DFT results

Q: What does r2SCAN give for $\mathrm{Zn_{In}}$ (site 3 of 3) in As$_2$GaIn$_3$P$_2$ (#115) (1 in 12)?
A: The lattice constant a is 4.124 Å, the lattice constant c is 23.70 Å, the mean distance from the doped site to its 4 nearest neighbours is 2.424 Å and the change in volume per atom is -1.642 %.

Task: estimate the r2SCAN result for $\mathrm{Ir_{Fe}}$ in L12 Fe$_3$Ge (1 in 24).
Answer: lattice constant a 3.679 Å, mean distance from the doped site to its 12 nearest neighbours 2.634 Å and change in volume per atom 1.036 %

Task: estimate the r2SCAN result for vanadium replacing Cr (site 1 of 2) in C$_2$CrMo (#164) (1 in 8).
Answer: lattice constant a 5.677 Å, lattice constant c 5.454 Å, mean distance from the doped site to its 6 nearest neighbours 2.116 Å and change in volume per atom 0.570 %

Q: What does r2SCAN give for S$_4$TaTl$_3$ (#217)?
A: The lattice constant a is 7.747 Å.
When it is measured, a = 7.67 Å (diffraction).

Q: What does r2SCAN give for $\mathrm{Pb_{Ga}}$ (12-fold site) in Cu$_4$Ga$_6$La (#187) (1 in 18)?
A: The lattice constant a is 7.137 Å, the lattice constant c is 4.093 Å, the mean distance from the doped site to its 12 nearest neighbours is 2.977 Å and the change in volume per atom is 2.632 %.

Task: estimate the r2SCAN result for AuScSn (#189).
Answer: lattice constant a 7.316 Å, lattice constant c 4.097 Å, density 9.458 g/cm³, mean distance to the nearest neighbour 2.785 Å and mean distance from Sn to its 12 nearest neighbours 3.120 Å

Q: What does r2SCAN give for $\mathrm{Rh_{In}}$ in CsCl-type InPd (6.25% Rh)?
A: The lattice constant a is 3.256 Å, the mean distance from the doped site to its 8 nearest neighbours is 2.919 Å and the change in volume per atom is -1.019 %.

Task: estimate the r2SCAN result for $\mathrm{S_{Se}}$ in a sheet of Se$_2$Te (1 in 24).
Answer: lattice constant a 3.949 Å, height between the outermost atoms 3.327 Å, mean distance from the doped site to its 3 nearest neighbours 2.694 Å and change in area per atom -0.292 %

Q: What does r2SCAN give for $\mathrm{C_{N}}$ (next to 3 Hf and 3 Zr) in HfN$_4$NbZr$_2$ (#166) (6.25% C)?
A: The lattice constant a is 3.211 Å, the lattice constant c is 31.36 Å, the mean distance from the doped site to its 6 nearest neighbours is 2.252 Å and the change in volume per atom is 0.644 %.

Task: estimate the r2SCAN result for $\mathrm{O_{N}}$ (next to 1 Al) in AlIn$_3$N$_3$P (#156) (1 in 12).
Answer: lattice constant a 3.576 Å, lattice constant c 11.90 Å, mean distance from the doped site to its nearest neighbour 1.833 Å and change in volume per atom 0.617 %

Q: What does r2SCAN give for Pt substituting for Ni in TiNi2Cu (P4/mmm) (12.5% Pt)?
A: The lattice constant a is 3.067 Å, the lattice constant c is 5.250 Å, the mean distance from the doped site to its 10 nearest neighbours is 2.601 Å and the change in volume per atom is 2.905 %.

Task: estimate the r2SCAN result for $\mathrm{Hf_{Sc}}$ (site 1 of 4) in AlIn$_3$N$_8$Sc$_4$ (#160) (8.33% Hf).
Answer: lattice constant a 3.199 Å, lattice constant c 62.25 Å, mean distance from the doped site to its 6 nearest neighbours 2.203 Å and change in volume per atom 0.335 %